Within GFN1-xTB (tight binding), a neutral vacant W site (site 2 of 2) in W3MoS8 (P-6m2, #187) (cell size N_atoms = 36) (remark: doubtful: it relaxed to a cell whose proportions differ from the given one's by over 8%) is found to have a theoretical widest DOS gap near the Fermi level E_F of 0.280 eV and a theoretical gap between the highest occupied and lowest unoccupied levels of 0.280 eV. Experiment gives Mo0.25W0.75S2 (alloy, P63/mmc) a band gap of 2.27 eV (1 layer, 300 K, scanning tunnelling spectroscopy).
Within PBEsol, the (010) facet of WMoGeSi3 (Amm2, #38) (6.8 Å thick film) is found to have an E_surf of 2.3 J m⁻².
Within r²SCAN, a neutral vacant O site (site 4 of 8) in Ti3GeO8 (Cm, #8) (cell size N_atoms = 36) is found to have a theoretical widest DOS gap near the Fermi level E_F of 1.692 eV and a theoretical gap between the highest occupied and lowest unoccupied levels of 1.692 eV.
Within rSCAN, Ba2CaNBi (P4/mmm, #123) is found to have a theoretical bandgap of 0.0 eV.
Hf2CO (R-3m, #166) was studied in PBE, where its lowest ω_opt(Γ) (< 0 if imaginary) equals 133.4 cm-1.
A neutral vacant Pd site in 1T-palladium ditelluride (cell size N_atoms = 27) was studied in r²SCAN, where its N(E) within ~0.4 eV of E_F equals 0.449 states/eV per atom.
Within PBEsol, beta-Y2Si2O7 (C2/m) is found to have a lattice parameter a of 6.858 Å, a unit-cell parameter b of 8.965 Å, a unit-cell edge length c of 4.737 Å, a density ρ of 4.030 g/cm^3, an average distance from each atom to its closest neighbor of 1.745 Å and a lattice angle β of the conventional cell of 101.8 deg. In experiments on it, a = 6.873, b = 8.97, c = 4.718 Å (298 K, on the paper's own axes) and the density is 4.02 g/cm³ (β, theoretical (X-ray) density).
The (001) facet of Ti4VCN4 (Immm, #71) (14.9 Å thick film) was studied in PBEsol, where its N(E) within ~0.2 eV of E_F equals 0.399 states/eV per atom.
A sheet of HfSSe was studied in PBEsol, where its conduction band minimum below the vacuum level equals 5.2 eV.
In substituting for Si in SnSiC2 (R3m) (1 in 7) was studied in PBE, where its substitutional energy equals 2.3 eV.
Within PET-MAD-S 1.6 (machine-learned potential), the (311) facet of fcc copper (17.0 Å thick film) is found to have an E_surf of 1.9 J m⁻². Measurements on Cu (Fm-3m) find a mean surface energy of 1.725 J/m² (crystal-vapor).
A two-dimensional crystal of CdI2-type magnesium iodide (3-layer slab) was studied in LDA, where its VBM depth below vacuum equals 6.6 eV.
The (110) facet of CdO (cadmium oxide) (F-43m, #216) (7.2 Å thick film) was studied in PBEsol, where its average distance from each atom to its closest neighbor equals 2.131 Å, its vertical distance between the film's topmost and bottommost nuclei equals 5.464 Å and its smallest interatomic separation equals 2.085 Å.
The (110) surface of zinc-blende GaP (F-43m) (9.6 Å film) was studied in PBE+D3(BJ) (remark: doubtful: it includes the strain energy of another functional's geometry), where its E_surf equals 1.1 J m⁻². Experimentally, the (110) surface of GaP (F-43m) has a surface energy of 1.5 J/m² (single crystal, (110) face, indentation bend fracture).
Within PBE+D3(BJ), a neutral vacant Zr site in ZrTiS4 (P-3m1, #164) (cell size N_atoms = 24) (remark: doubtful: the moment doesn't fit the electron count, so bands are partly filled on this k-mesh) is found to have a total spin magnetic moment of the cell of 2.139 μB and a largest local magnetic moment (spin contribution) of 0.197 μB.
Within PBEsol, a neutral vacant Y site in YOCl (yttrium oxychloride) (P4/nmm, #129) (cell size N_atoms = 24) is found to have a total spin magnetic moment of the cell of 3 μB and a largest local magnetic moment (spin contribution) of 0.387 μB.